DFT results

cubic ceria, +3% shear strain between [001] and [110] by r²SCANh → theoretical smallest direct gap 3.207 eV; vs measured: unstrained CeO2 (fluorite, Fm-3m): smallest direct gap = 3.37 eV (powder, diffuse reflectance)
GaAl3P2Sb2 in P-4m2, +1% uniaxial strain along [001] by HSE06 hybrid DFT → theoretical smallest direct gap 1.475 eV